## CsScGeBr₆ in P312, trigonal
r2SCAN meta-GGA results
average volume per atom: 39 Å³ per atom

## Y₃GaSe₂ in Immm, orthorhombic, (001)-plane biaxial strain: +1%
r2SCAN meta-GGA results
average volume per atom: 25 Å³ per atom

## KBaHgAs in F4̄3m, cubic
PBEsol+D3(BJ) results
average volume per atom: 29 Å³ per atom

## GaP (gallium(III) phosphide) in Pa3̄, cubic
GFN1-xTB (tight binding) results
average volume per atom: 21 Å³ per atom
experiment: GaP (F-43m): volume = 20.24 Å³/atom (diffraction)

## Li₂MgIn in Fm3̄m, cubic
DFT-LDA results
average volume per atom: 17 Å³ per atom

## MgZnSe2 in R3m, -2.4% biaxial strain in the (0001) plane
DFT (PBEsol) results
average volume per atom: 23 Å³ per atom

## La3GeSeS in C2
DFT (PBEsol) results
average volume per atom: 27 Å³ per atom

## Y₂IrAuC in P4/mmm, tetragonal
PET-OMat-S (machine-learned potential) results
average volume per atom: 19 Å³ per atom

## CdGdPtGe₂ in F222, orthorhombic
r2SCAN meta-GGA results
average volume per atom: 20 Å³ per atom

## MgH₄O₂Cl₂ in C2/m, monoclinic
r2SCAN+D3(BJ) results
average volume per atom: 12 Å³ per atom
experiment: volume = 12.65 Å³/atom (298 K, diffraction)

## wurtzite beryllia
DFT (PBEsol) results
average volume per atom: 7 Å³ per atom
experiment: volume = 6.90 Å³/atom (diffraction)

## ScAgTe2 in R3m
r2SCAN meta-GGA results
average volume per atom: 29 Å³ per atom

## ordered Cs₀.₅Rb₀.₅BrF in I4mm, tetragonal, 1 GPa
HSE06 hybrid DFT results
average volume per atom: 28 Å³ per atom

## TiAuGa in F-43m
MS2 results
average volume per atom: 18 Å³ per atom

## CdI2-type hafnium diselenide, -1.6% uniaxial strain parallel to [11̄00]
HSE06+D3 results
average volume per atom: 25 Å³ per atom

## LiRuF₆ in R3̄, rhombohedral
r2SCAN meta-GGA results
average volume per atom: 12 Å³ per atom

## ordered Sr₂Sb₀.₅As₀.₅ in Cmcm, orthorhombic
HSEsol results
average volume per atom: 34 Å³ per atom

## CaCu₄In in F4̄3m, cubic, +1.5% uniaxial strain parallel to [001]
HSE06 hybrid DFT results
average volume per atom: 16 Å³ per atom

## B2 PdIn
r2SCAN meta-GGA results
average volume per atom: 17 Å³ per atom

## Hg4ZnS2Se3 in Imm2
Stillinger-Weber (force field) results
average volume per atom: 26 Å³ per atom

## MgCeSn in I4/mmm, tetragonal, (100)-plane biaxial strain: +2%
DFT (PBEsol) results
average volume per atom: 27 Å³ per atom

## MnReAl10 in Imm2
PET-OMat-S (machine-learned potential) results
average volume per atom: 15 Å³ per atom

## Cu₃Ir₄Ge₂ in P3̄m1, trigonal
MACE-MPA-0 (machine-learned potential) results
average volume per atom: 14 Å³ per atom

## stibnite antimony(III) sulfide
r2SCAN+D4 results
average volume per atom: 25 Å³ per atom
experiment: volume = 24.37 Å³/atom (diffraction)